Simulation summary

Rb4HICl2 (space group Cmmm) / r2SCAN meta-GGA / mass density: 3.015 g/cc / average nearest-neighbor distance: 3.232 Å / length of lattice vector a: 9.479 Å / unit cell dimension b: 13.35 Å / lattice constant c: 4.707 Å / mean bond length at the Cl site for 6-fold coordination: 3.348 Å
PtAu (space group P4/nmm) / r2SCAN meta-GGA / length of lattice vector a: 2.818 Å / lattice constant c: 8.235 Å / mass density: 19.91 g/cc / average nearest-neighbor distance: 2.801 Å
kesterite Cu2ZnSnSe4 (space group I-4), -2% biaxial strain in the (001) plane / r2SCAN meta-GGA / volume: 22.7 Å3/atom; vs lab value: unstrained Cu2ZnSnSe4 (I-42m): volume 22.93 Å³/atom (diffraction)
Cd₅SSe₃Te (space group I4mm) / PET-OMAD-S (machine-learned potential) / formation energy per atom: -0.41 eV per atom